Ta5WN6 (space group Cm) was studied in optB86b-vdW, where its calculated band gap equals 0.00 eV. alpha-quartz SiO2 (space group P3_221) (+3% uniaxial strain along [0001]) was studied in DFT-PBE (remark: doubtful), where its hole mass (harmonic mean over directions) equals 3.189 m_e. Within PET-OMat-S (machine-learned potential), Sb3AgSn (space group Cm) is found to have a volume of 25.8 Å³ per atom. NaLaHfSnO6 (space group I-4) (+1.6% uniaxial strain along [110]) was studied in DFT-PBEsol, where its hole mass (harmonic mean over directions) equals 1.728 m_e, its energy relative to the unstrained cell equals 2.258 meV/atom and its uniaxial stress, positive in tension equals 3.650 GPa. Within PET-OMat-S (machine-learned potential), hexagonal ReB2 (+2% uniaxial strain along [1-100], other dimensions held) is found to have a lowest optical phonon at the zone centre (negative if imaginary) of 146.8 cm⁻¹. Within DFT-PBE, AuAgSn2 (space group P-3m1) is found to have a volume of 23.9 Å³ per atom. TiMoN2 (space group C2/m) (+0.8% biaxial strain in the (100) plane) was studied in PET-MAD-S 1.6 (machine-learned potential), where its energy relative to the unstrained cell equals 2.051 meV/atom and its mean in-plane stress, positive in tension equals 4.190 GPa. CuAlCr4S8 (space group F-43m) (+0.5% biaxial strain in the (111) plane) was studied in DFT-PBE, where its lattice constant a equals 9.983 Å, its density equals 3.705 g/cm³, its mean distance to the nearest neighbour equals 2.325 Å, its shortest distance from S to its first shell of neighbours equals 2.295 Å, its longest distance from S to its first shell of neighbours equals 2.460 Å and its strain normal to the (111) plane equals -0.360 %. As measured, unstrained CuAlCr4S8 (F-43m) has a = 9.941 Å (300 K, synchrotron powder XRD). NiFe (space group R-3m) was studied in DFT-PBEsol, where its density of states within about 0.2 eV of the Fermi level equals 0.897 states/eV per atom, its mean Fermi velocity equals 3.524 10⁵ m/s, its spin polarisation near the Fermi level equals -49.02 %, its largest spin moment on one atom equals 2.441 μB and its energy relative to the CsCl type structure equals -94.95 meV/atom. In the lab, Fe0.5Ni0.5 (alloy, Fm-3m) shows an ordered moment of 2.54 μB (single crystal, for Fe, 300 K, disordered, neutron scattering). Within DFT-PBEsol, Sc3InN4 (space group R-3m) (+2.4% uniaxial strain along [0001], other dimensions held) is found to have an electron effective mass of 0.41 electron masses. Within SevenNet-l3i5 (machine-learned potential), Fe2RhCoAl4 (space group P4/mmm) is found to have a lowest optical phonon at the zone centre (negative if imaginary) of 146.0 cm⁻¹. Within DFT-r2SCAN, GaFeO3 (space group Pm-3m) is found to have a volume of 10.3 Å³ per atom.